Computed values

compound	space group	system	method	remark	result	experiment
2H-S2Ta	-	-1.2% axial strain in the [1-100] direction	optB88-vdW	-	calculated E_g 0.00 eV	-
MoTe2	P-6m2	at 2 GPa	DFT (LDA)	-	calculated E_g 0.53 eV	MoTe2 (2H hexagonal, P63/mmc) at ambient pressure: band gap 0.83 eV
C14H9I	Pnma	-	r2SCAN+D3(BJ)	-	volume 11.1 Å³/atom	volume 11.48 Å³/atom (293 K, diffraction)
LiO6Pb2Sc	R3	using the LiTiPb2O6 cell parameters	DFT-HSE06	-	calculated E_g 2.21 eV	-
C3HfTi3	Cmcm	-	HISS	-	calculated E_g 0.00 eV	-
FeNi2Pt3	P1	ordered P1 structure	DFT (LDA)	-	net spin moment 0.87 Bohr magnetons per atom	-
O2Se	Pmc2_1	-	rev-vdW-DF2	doubtful: it relaxed to a cell whose proportions differ from the given one's by over 8%	electron effective mass m* 0.94 mₑ	-
As3Sr2Zn2	C2/m	(001) in-plane biaxial strain of -2.4%	N12	-	calculated E_g 0.00 eV	-
TiNi2Zn	P4/mmm	-	DFT-PBEsol	-	near-Fermi-level density of states (DOS, window half-width ≈ 0.2 eV) 0.844 states/eV per atom; mean Fermi speed 2.892 10⁵ m/s; polycrystalline shear modulus in the Voigt-Reuss-Hill approximation 52.80 GPa; VRH Young's modulus 143.6 GPa; C11 201.8 GPa; C12 166.7 GPa	-
Ge5Ni4V2	Ibam	+1% axial strain in the [100] direction	DFT-r2SCAN	-	maximum first-shell bond length around germanium 2.649 Å; ⟨ε_⊥⟩ -0.283 %	-
CdLi4N2	C2/m	(0001) in-plane biaxial strain of +2.4%	MACE-MPA-0 (machine-learned potential)	-	strain energy 4.760 meV/atom; mean biaxial stress (tension positive) 2.672 GPa	-
Br4Si	I-43m	-	SevenNet-l3i5+D3(BJ) (machine-learned potential)	-	volume 39.3 Å³/atom	Br4Si (P21/c): volume 33.91 Å³/atom (147 K, diffraction)
PtNi8CuSn2	P3m1	-	AM05	doubtful: it includes the strain energy of another functional's geometry	ΔH_f -0.08 eV atom⁻¹	-
Cr7V	I4/mmm	6 GPa	DFT-r2SCAN	-	volumetric change -2.128 %	-
Mo4SSe6Te	P1	-	mBEEF	doubtful: it includes the strain energy of another functional's geometry	ΔH_f -0.48 eV atom⁻¹	-
Fe3Ni2	R-3m	-	DFT-HSE06	-	near-Fermi-level density of states (DOS, window half-width ≈ 0.2 eV) 0.327 states/eV per atom; electron spin polarization in an energy window around E_F -35.17 %; maximum local spin moment 3.259 μ_B	Fe0.6Ni0.4 (alloy, Fm-3m): ordered moment 2.44 μB (polycrystal, for Fe, 298 K, disordered, neutron scattering)